| formula | symmetry | case | method | remark | result | measured |
|---|---|---|---|---|---|---|
| tetragonal Hf5Pt3 | P-4m2, No. 115 | - | r2SCAN-L | - | density of states within about 0.2 eV of the Fermi energy 0.727 states/eV per atom | - |
| monoclinic VWGe4 | C2/m, No. 12 | - | optB88-vdW | doubtful: it includes the strain energy of another functional's geometry | formation energy per atom 0.0 eV atom⁻¹ | - |
| L12 Au3Cu | - | - | HSE | - | volume 16 Å³ per atom | volume 15.76 Å³/atom (diffraction) |
| rhombohedral B4AlP3As2 | R3m, No. 160 | - | GGA-PBEsol | - | lowest optical-branch frequency at the BZ center (negative for an imaginary mode) 84.85 1/cm | - |
| trigonal CdSnTeO6 | P312, No. 149 | - | HSE | - | volume 13 Å³ per atom | - |
| NbWB2 | Pmc21 | - | DFT-LDA | - | volume 11 Å³ per atom | - |
| tetragonal BaPtAuGe2 | I-4m2, No. 119 | - | HSE | without LO-TO splitting | ω_max(Γ) 186 1/cm | - |
| triclinic Cs2Ag2HfSeS3 | P1, No. 1 | - | EV93 | doubtful | hole conductivity effective mass (directional harmonic mean) 0.972 mₑ | - |
| tetragonal CaCuTeF | P4/nmm, No. 129 | - | HSE | - | volume 19 Å³ per atom | - |
| tetragonal V2CO | P4/mmm, No. 123 | - | GGA-PBEsol | not the ground state | longitudinal wave speed cL in a polycrystal 8.702 km s⁻¹; transverse acoustic velocity vT in polycrystalline form 4.730 km s⁻¹; Debye characteristic temperature from elastic data 762.0 K | - |
| orthorhombic Ta5Mo | Cmmm, No. 65 | - | HSE | doubtful: it includes the strain energy of another functional's geometry | formation energy per atom -0.1 eV atom⁻¹ | - |
| HfTiS4 | P2/m | - | rVV10 | - | volume 21 Å³ per atom | - |
| rhombohedral InVO2 | R-3m, No. 166 | under +1.5% shear between [0001] and [1-100] | r²SCAN | - | density of states within about 0.2 eV of the Fermi energy 0.522 states/eV per atom; mean Fermi velocity ⟨vF⟩ 1.926 10⁵ m/s; spin polarisation of the electronic states near the Fermi level 77.98 %; maximum spin magnetic moment on a single atom 1.550 μB; strain energy Es 0.306 meV/atom; σ_shear 0.504 GPa | - |
| trigonal Y2O2Te | P-3m1, No. 164 | - | MACE-MPA-0 (machine-learned potential) | - | formation energy per atom -3.0 eV atom⁻¹ | - |
| tetragonal Ag2ZnSiS4 | I-4, No. 82 | uniaxial strain ∥ [110]: +1.6% | r²SCAN | - | lowest optical-branch frequency at the BZ center (negative for an imaginary mode) 30.27 1/cm | - |
| Ba4MgZn3Ge4 | I-42m | - | r²SCAN | - | formation energy per atom -0.6 eV atom⁻¹ | - |
| rhombohedral BaLuTe2 | R-3m, No. 166 | at the lattice parameters of BaLaTe2 | DFT-LDA | - | calculated band gap Eg 0.0 eV | - |
| cubic Li3N | Pm-3m, No. 221 | uniaxial strain ∥ [001]: -1.5% | r²SCAN | - | volume 14 Å³ per atom | unstrained Li3N (P6/mmm): volume 11.36 Å³/atom (diffraction) |
| hexagonal Ti3C2V | P6_3/mmc, No. 194 | - | SevenNet-0 (machine-learned potential) | - | lowest optical-branch frequency at the BZ center (negative for an imaginary mode) 31.60 1/cm | - |
| α-Sr2CrO4 | I4/mmm, No. 139 | - | r²SCAN | - | magnetic moment per atom 0.3 Bohr magnetons per atom | - |
| Föppl-structure LiO | - | +1% biaxial strain parallel to (11-20) | BEEF-vdW | - | strain energy Es 0.577 meV/atom; mean in-plane stress σ∥ (positive = tensile) 1.612 GPa | - |
| cubic Ba2CaSeO6 | Fm-3m, No. 225 | - | MN12-SX | - | calculated band gap Eg 4.6 eV | - |
| rhombohedral TiF | R-3m, No. 166 | +2% biaxial strain parallel to (0001) | rVV10 | without LO-TO splitting | ω_max(Γ) 497 1/cm | - |
| tetragonal Sc2S | P4/nmm, No. 129 | +1.5% biaxial strain parallel to (100) | r²SCAN | - | density of states within about 0.2 eV of the Fermi energy 0.735 states/eV per atom; strain energy Es 3.678 meV/atom; mean in-plane stress σ∥ (positive = tensile) 1.847 GPa | - |